According to MACE-MPA-0 (machine-learned potential), Na3H2I [Immm] has a cell volume per atom of 20.6 A^3/atom.

At the r2SCAN level, tetragonal intermetallic Gd₂AgZn [P4/mmm] shows a cell volume per atom of 23.6 A^3/atom.

At the SevenNet-0 (machine-learned potential) level, hexagonal lanthanum silver aluminum germanide La₃AgAl₃Ge₂ [P6̄2m] shows a cell volume per atom of 23.3 A^3/atom.

At the r2SCAN level, orthorhombic Y₆Ir₃Co₂NiZn₃ [Imm2] shows a cell volume per atom of 19.1 A^3/atom.

According to PET-OMat-S (machine-learned potential), MgHgZnS3 [Imm2] has a cell volume per atom of 23.3 A^3/atom.

According to PBEsol+D3(BJ), SrSnF6 [Fm-3m] has a cell volume per atom of 21.0 A^3/atom.

According to HSE06, orthorhombic ordered Cd₀.₄Zn₀.₆S₀.₈Se₀.₂ [Imm2] has a cell volume per atom of 22.7 A^3/atom.

According to PET-OMat-S (machine-learned potential), Fe2Al [I41/amd] has a cell volume per atom of 12.3 A^3/atom.

At the rVV10 level, monoclinic gallium selenide Ga₂Se₅ [C2/m] shows a cell volume per atom of 25.8 A^3/atom.

According to Stillinger-Weber (force field), CdHg2SeTe2 [Imm2] has a cell volume per atom of 31.7 A^3/atom.

According to r2SCAN, orthorhombic intermetallic Zr₂Ni₃ [Cmce] has a cell volume per atom of 15.2 A^3/atom.

At the MACE-MPA-0 (machine-learned potential) level, zircon-type LuCrO₄ shows a cell volume per atom of 13.0 A^3/atom. As measured, it has a volume of 12.76 Å³/atom (diffraction).